Simulation summary

BiAlO3 (I4/mcm) / DFT (PBEsol) / formation energy -2.20 eV/atom
NiCo3GeSi3 (Pm) / DFT (r2SCAN) (remark: doubtful: it includes the strain energy of another functional's geometry) / formation energy -0.35 eV/atom
rutile stannic oxide / DFT (PBEsol) / formation energy -1.78 eV/atom [observed: formation enthalpy -138.8 kcal/mol (rutile)]
SnZnSe2 (R-3m) / DFT (r2SCAN) (remark: doubtful: it includes the strain energy of another functional's geometry) / formation energy -0.43 eV/atom
Ti2Si3C5 (R3m) / PET-MAD-S 1.6 (machine-learned potential) / formation energy -0.25 eV/atom
WTiN2 (P-6m2) / MACE-MPA-0 (machine-learned potential) / formation energy -0.92 eV/atom
FePSe3 (R-3) / DFT (r2SCAN) (remark: doubtful: it includes the strain energy of another functional's geometry) / formation energy -0.14 eV/atom
NiPtCo2 (Cmmm) / PET-OMat-S (machine-learned potential) / formation energy -0.03 eV/atom
Al2AsSb (P3m1) / PBE+D4 / formation energy -0.22 eV/atom
Ga2NSb (P3m1) / revPBE+D3(BJ) / formation energy 0.20 eV/atom
MoTi3CN3 (Amm2) / DFT (r2SCAN) (remark: doubtful: it includes the strain energy of another functional's geometry) / formation energy -1.37 eV/atom
GaZn2Pd5Co2 (C2/m) / DFT (PBE) / formation energy -0.25 eV/atom
GaAgCs2Cl6 (P4/mmm) / DFT (PBEsol) / formation energy -1.39 eV/atom
PbK4CS (R3m) / PBE+D3(BJ) / formation energy 0.01 eV/atom
Nb4C3N (Pm-3m) / DFT (PBE) / formation energy -0.72 eV/atom
TiOTe (P3m1) / DFT (PBEsol) / formation energy -1.73 eV/atom
B2CS (P3m1) / MACE-MPA-0 (machine-learned potential) (remark: doubtful: it includes the strain energy of another functional's geometry) / formation energy -0.01 eV/atom
GdHf2SiC (Cmcm) / PBE+U / formation energy -0.38 eV/atom
M'-yttrium tantalate (P2/c), started as Pc / DFT (PBE) (remark: doubtful: it includes the strain energy of another functional's geometry) / formation energy -3.34 eV/atom [observed: formation enthalpy -3.571 eV/atom (M' monoclinic, powder, 298 K, oxide melt solution calorimetry with literature oxide enthalpies)]
AsTaO4 (Cmmm) / DFT (PBE) / formation energy -1.93 eV/atom
RhMn3N (Pm-3m) / DFT (PBEsol) (remark: doubtful) / formation energy -0.26 eV/atom
InPt2P (Pmn21) / DFT (PBEsol) / formation energy -0.46 eV/atom
MgTi (P4/mmm) / PET-OMat-S (machine-learned potential) / formation energy 0.19 eV/atom
Ag2LiCl6 (P321) / SevenNet-0 (machine-learned potential) / formation energy -0.58 eV/atom